Computed values

With rev-vdW-DF2, we obtain for InBi (space group P4/nmm) a volume of 30.4 Å³/atom. In experiments on InBi (P4/nmm), the volume is 29.88 Å³/atom (diffraction).